crystal	symmetry	system	functional	remark	result	expt.
AuSbTe	C2/m	-	rMGGAC	-	theoretical energy gap 0.00 eV	-
ordered Ba0.5Ca0.5MgBi2	Imma, orthorhombic	-	vdW-DF2	doubtful: it includes the strain energy of another functional's geometry	ΔHf -0.56 eV atom⁻¹	-
ordered Cu2Zn0.5Cd0.5GeSSe3	Cm, monoclinic	at a pressure of 3 GPa	PBEsol	-	average volume per atom 20.5 Å³ per atom	-
W3Si2	P4/mbm, tetragonal	-	SG4	-	average volume per atom 14.2 Å³ per atom	-
Cs4In4Po3Te	Cm, monoclinic	-	PET-MAD-S 1.6 (machine-learned potential)	-	average volume per atom 44.1 Å³ per atom	-
L12 Pd3Au	Pm-3m	-	WC	-	⟨vF⟩ 2.844 10⁵ m/s	-
UCo6Ge6	P6/mmm, hexagonal	uniaxial strain ∥ [11-20]: +0.8%	PBEsol	-	mean ε_trans -0.184 %	-
RhNiTi2Al4	Imm2, orthorhombic	-	SevenNet-0 (machine-learned potential)	doubtful: it relaxed to a cell whose proportions differ from the given one's by over 8%	G_Hill 29.71 GPa; polycrystalline Young's modulus (Hill) 83.31 GPa; Poisson's ratio (Hill) 0.402; longitudinal acoustic velocity (polycrystalline average) 5.900 km s⁻¹; transverse wave speed cT in a polycrystalline solid 2.387 km s⁻¹; θD from elastic constants 329.7 K	-
AsSe (arsenic monoselenide)	P21/c, monoclinic	-	rev-vdW-DF2	-	effective mass of electrons 0.53 m₀	-
Cd3Sn2S3Te2	Cm, monoclinic	constrained to the Pb3Sn2S3Te2 lattice	AM05	doubtful: so small a gap may close between the k-points	theoretical energy gap 0.04 eV	-
CdWN2	P63/mmc, hexagonal	constrained to the ZnWN2 lattice	r2SCAN+SOC	-	effective mass of electrons 0.59 m₀	-
PbGe4O9 (lead tetragermanate)	C2, monoclinic	-	PBEsol	-	average volume per atom 12.8 Å³ per atom	volume = 12.59 Å³/atom (diffraction)
In7P2AsSb4	R3m	-	MS1	-	theoretical energy gap 0.00 eV	-
Hf2PdNi3Al2	P3m1, trigonal	uniaxial strain ∥ [11-20]: -0.5%	PBEsol	-	average volume per atom 14.6 Å³ per atom	-
CoPdZrSi2	F222	I-4m2 order	r²SCAN	-	unit-cell edge length a 5.370 angstrom; b-axis lattice constant 5.372 angstrom; unit-cell parameter c 10.06 angstrom; crystallographic density Dx 7.160 g/cm^3; mean nearest-neighbour (NN) spacing 2.440 angstrom	-
C7H6IN3O4S2	P1	-	HSE06+BSE	-	Eb^exc of the direct-exciton ground state 1.310 eV; energy of the lowest optically active exciton 3.233 eV; 589 nm refractive index with excitonic contributions included 2.034	-
Sc6IrCo5	Cmmm	-	r²SCAN	doubtful	G_Hill 64.58 GPa; polycrystalline Young's modulus (Hill) 162.2 GPa; Poisson's ratio (Hill) 0.256; longitudinal acoustic velocity (polycrystalline average) 5.432 km s⁻¹; transverse wave speed cT in a polycrystalline solid 3.112 km s⁻¹; θD from elastic constants 411.0 K	-
Sn3P4	P-43m, cubic	-	AM05	-	optical absorption threshold at 10 per micron 1.507 eV; R at 589 nm 43.20 %; index of refraction at 589 nm 4.370; extinction coefficient κ (λ = 589 nm) 1.391; index of refraction at 193 nm 1.042; extinction coefficient κ (λ = 193 nm) 2.360	-
SiAs	Pnnm	at 8 GPa	r²SCAN	-	density of states within about 0.2 eV of the Fermi energy 0.158 states/eV per atom	-
Ag3MnF7	Cm, monoclinic	-	optB88-vdW	-	maximum local spin moment 2.665 μB	-
CaMnTeSO8	P3m1, trigonal	-	DD-r2SCANH	-	maximum local spin moment 4.630 μB	-
Zr8C4O	P-4m2	+1% biaxial strain in the (001) plane	WC	-	theoretical energy gap 0.00 eV	-
Ca3Ag2Ga	P4/mmm, tetragonal	(100)-plane biaxial strain: +2%, cell clamped out of plane	LDA	-	theoretical energy gap 0.00 eV	-
KB2SbO6	R-3, rhombohedral	-	r²SCAN	-	ΔHf -2.26 eV atom⁻¹	-